Calculations on NbMnC [P-62m] with PET-OMat-S (machine-learned potential) yield an elastic constant C44 of 193.8 GPa, a Poisson's ratio (Hill average) of 0.261, a longitudinal speed of sound in a polycrystal of 7.841 km/s, a transverse speed of sound in a polycrystal of 4.456 km/s and an elastic Debye temperature of 671.1 K.

Calculations on Br₆KPb₂Tl [R3, rhombohedral] with PBEsol yield an energy of formation of -1.17 eV per atom.

With PBEsol, we obtain for Fe₂Sb₃ [R-3c, rhombohedral] (+1.5% equibiaxial strain in (0001)) a lattice constant a of 6.456 Å, a lattice constant c of 15.77 Å, a density of 8.347 g/cm³, a mean distance to the nearest neighbour of 2.512 Å, a shortest distance from Fe to its first shell of neighbours of 2.512 Å and a strain normal to the (0001) plane of -1.694 %.

Calculations on CdGeK₂ [Cmcm, orthorhombic] (same cell size and shape as K₂CdSn) with r2SCAN0 yield a theoretical band gap of 1.04 eV.

With r²SCAN, we obtain for NiCo2Al3 [I4/mmm] an energy of formation of -0.59 eV per atom.

Calculations on C₆H₁₀INO₂ [P-1, triclinic] with vdW-DF2 (remark: doubtful: it includes the strain energy of another functional's geometry) yield an energy of formation of -0.35 eV per atom.

Calculations on Ba2ZnO3 [Immm] (-1% uniaxial strain along [100]) with PBEsol+D3(BJ) yield a theoretical smallest direct gap of 0.932 eV.

As measured, unstrained Lu2O7Si2 (C2/m) has an optical gap of 7.15 eV (10 K, exciton peak in synchrotron VUV luminescence excitation). Calculations on β-Lu₂O₇Si₂ (+3.38% shear deformation between [001] and [010]) with DD-RSH-CAM+SOC yield a theoretical smallest direct gap of 8.653 eV.

With PBEsol, we obtain for CuMn₂Se₄ [Fd-3m, cubic] (FM configuration) a volume of 18.4 Å³ per atom.

Calculations on Ba2Cu2Cd2Te5 [C2/m] with r²SCAN yield a transverse speed of sound in a polycrystal of 1.641 km/s and an elastic Debye temperature of 172.0 K.

With HSE06, we obtain for In₂NaNi₂ [C2/m, monoclinic] an energy of formation of 0.01 eV per atom.

With PBEsol, we obtain for AgAsNa₂S₃Se [Cm, monoclinic] a mean distance from the Na site to its 4 nearest neighbours of 2.840 Å.

With MACE-MPA-0 (machine-learned potential), we obtain for Nb₃Si₂Zr [Fmm2, orthorhombic] (remark: without LO-TO splitting) a top optical phonon of 310 cm⁻¹.

With r2SCAN+D3(BJ), we obtain for Nb₂Pt₂Se₅Te₃ [P3m1, trigonal] (remark: doubtful: the average over energy may be far from the value at the Fermi level itself, and can even change the other way) a density of states within about 0.4 eV of the Fermi level of 0.485 states/eV per atom.

Calculations on Hf₄In₅Pt₂ [P2/m, monoclinic] (-1.5% equibiaxial strain in (001)) with PBEsol yield a volume of 20.2 Å³ per atom.

With r2SCAN+D3(BJ), we obtain for BI3 [P63/m] (at 2 GPa) a mean electron mass of 1.06 electron masses.

With r²SCAN, we obtain for AgNi₇ [Fm-3m, cubic] (same cell size and shape as Cu₇Ag) a mean distance to the nearest neighbour of 2.587 Å and a mean distance from the Ni site to its 12 nearest neighbours of 2.587 Å.

Calculations on C₁₄H₁₀Br₂ [P2₁/c, monoclinic] (under 0.5 GPa pressure) with DD-RSH-CAM yield a theoretical smallest direct gap of 6.116 eV.

Calculations on HgLaPb [P6₃mc, hexagonal] with HSE06 yield a bulk modulus of 51 GPa.

Calculations on SbGaO2Se [P4mm] (+1.5% biaxial strain in the (001) plane) with r²SCAN yield an onset of strong absorption (10 per μm) of 2.511 eV, a reflectance at 589 nm of 30.54 %, a refractive index at 589 nm of 3.463, an extinction coefficient at 589 nm of 0.158, a refractive index at 193 nm of 1.788 and an extinction coefficient at 193 nm of 1.864.

With r2SCAN+D3(BJ), we obtain for SSeTe₂Ti₂ [R3m, rhombohedral] (same cell size and shape as Mo₂SSeTe₂) a mean distance to the nearest neighbour of 2.545 Å and a mean distance from the Ti site to its 6 nearest neighbours of 2.602 Å.

With HSE06+D3(BJ), we obtain for HfS₆TaZr [P3m1, trigonal] (same cell size and shape as HfZrTaSe₆) a density of states within about 0.2 eV of the Fermi level of 0.180 states/eV per atom.

Calculations on ordered Cd₀.₇₅Zn₀.₂₅S [P-43m, cubic] with evGW@r2SCAN yield a theoretical band gap of 2.67 eV.

Calculations on AlAuSe₄Ti [I-4, tetragonal] with SCAN yield a mean electron mass of 0.56 electron masses.